formula	symmetry	case	theory	remark	result	experimental value
nickel niobate	No. 136	-	hybrid DFT (HSE06)	-	calculated min. direct gap 3.67 eV; ρ_calc 5.59 g/cm^3; energy above the convex hull of competing phases 27 meV/atom	NiNb2O6 (columbite-type orthorhombic, Pbcn): band gap 2.2 eV
AlSr3SbO7	No. 107	-	hybrid DFT (HSE06)	-	calculated min. direct gap 3.45 eV	-
orthorhombic lutetium molybdate	-	-	hybrid DFT (HSE06)	-	calculated min. direct gap 5.66 eV; ρ_calc 4.00 g/cm^3; energy above the convex hull of competing phases -57 meV/atom	-
BaZnC2N4	No. 61	-	r2SCAN+rVV10	-	calculated min. direct gap 4.10 eV	-
SnAu2F8	No. 12	-	hybrid DFT (HSE06)	-	calculated min. direct gap 2.82 eV; calculated band gap with SOC 2.70 eV	-
NbHfO4	No. 109	-	hybrid DFT (HSE06)	-	calculated min. direct gap 1.53 eV	-
perovskite neodymium scandate	-	-	hybrid DFT (HSE06)	4f levels left out	calculated min. direct gap 6.15 eV	NdScO3 (Pnma): band gap 5.52 eV (film, ellipsometry)
PbSi4Te4Se	No. 160	-	hybrid DFT (HSE06)	-	calculated min. direct gap 0.35 eV; calculated band gap with SOC 0.10 eV	-
SnHgRb2S4	No. 82	without spin polarization	hybrid DFT (HSE06)	-	calculated min. direct gap 2.34 eV; ρ_calc 4.13 g/cm^3	-
hemimorphite (Zn4Si2O7(OH)2·H2O)	-	-	hybrid DFT (HSE06)	-	calculated min. direct gap 5.49 eV	-
AlCdCuTe3	No. 20	-	hybrid DFT (HSE06)	-	calculated min. direct gap 1.89 eV; calculated band gap with SOC 1.66 eV; ρ_calc 5.40 g/cm^3; energy above the convex hull of competing phases 14 meV/atom	-
Bi2SiO5	Cmc21	-	hybrid DFT (HSE06)	-	calculated min. direct gap 4.02 eV; calculated band gap with SOC 3.69 eV	-
vanadium dioxide(M1)	No. 14	-	r2SCAN+U+rVV10	-	calculated min. direct gap 0.70 eV	-
ordered CuIn0.5Ga0.5Te2	No. 82	-	DFT (r2SCAN)	-	calculated min. direct gap 0.60 eV	CuIn0.5Ga0.5Te2 (alloy, I-42d): band gap 1.27 eV (film, optical absorption)
ordered CuGaSe0.5S1.5	No. 5	-	DFT (r2SCAN)	-	calculated min. direct gap 1.07 eV	CuGaSe0.5S1.5 (alloy, I-42d): band gap 2.29 eV (experimental value quoted from Samanta)
NaSi2N3	No. 36	-	DFT (r2SCAN)	-	calculated min. direct gap 5.00 eV	-
CdI2-type silicon disulfide	-	-	hybrid DFT (HSE06)	-	calculated min. direct gap 2.82 eV	-
Ba2TeBr2	P-3m1	-	DFT (r2SCAN)	-	calculated min. direct gap 3.42 eV	-
BeZn3S4	No. 121	-	hybrid DFT (HSE06)	-	calculated min. direct gap 3.92 eV; ρ_calc 3.77 g/cm^3; energy above the convex hull of competing phases 16 meV/atom	-
Ba2LaRuO6	C2/m	-	hybrid DFT (HSE06)	-	calculated min. direct gap 2.55 eV	-
Sr14Nb6O29	P1	-	hybrid DFT (HSE06)	-	calculated min. direct gap 5.23 eV; ρ_calc 5.14 g/cm^3; energy above the convex hull of competing phases 17 meV/atom	-
ordered Ga0.5Al0.5As0.5P0.5	No. 25	-	hybrid DFT (HSE06)	-	calculated min. direct gap 2.14 eV	-
Ga2Sr3O6	No. 139	-	hybrid DFT (HSE06)	-	calculated min. direct gap 3.57 eV; calculated band gap with SOC 2.85 eV	-
Sm2BaTe4	No. 62	-	hybrid DFT (HSE06)	4f levels left out	calculated min. direct gap 1.41 eV; calculated band gap with SOC 1.20 eV	-
GaLa3O6	No. 36	-	hybrid DFT (HSE06)	-	calculated min. direct gap 5.62 eV	-
zinc titanium nitride	No. 122	-	hybrid DFT (HSE06)	-	calculated min. direct gap 3.70 eV	-
chalcopyrite silver aluminum selenide	No. 122	-	r2SCANh	-	calculated min. direct gap 2.41 eV; ρ_calc 4.95 g/cm^3; energy above the convex hull of competing phases -66 meV/atom	band gap 2.55 eV, density 5.07 g/cm³ (chalcopyrite, X-ray)
BaSb2O7B2	No. 176	-	hybrid DFT (HSE06)	-	calculated min. direct gap 3.89 eV; calculated band gap with SOC 3.83 eV	-
pyrochlore yttrium dititanate	-	-	HSEsol	-	calculated min. direct gap 4.57 eV; calculated band gap with SOC 4.56 eV; ρ_calc 5.13 g/cm^3; energy above the convex hull of competing phases 5 meV/atom	density 5030 kg/m³
MgAg3La3Ca2F18	No. 1	without spin polarization	PBE0	-	calculated min. direct gap 5.57 eV; ρ_calc 5.19 g/cm^3	-
Bi3SbTe6	R3m	-	r2SCAN+rVV10	-	calculated min. direct gap 0.57 eV	-
ZnSb2O4	P42/mbc	-	hybrid DFT (HSE06)	-	calculated min. direct gap 3.75 eV; ρ_calc 5.60 g/cm^3; energy above the convex hull of competing phases 6 meV/atom	-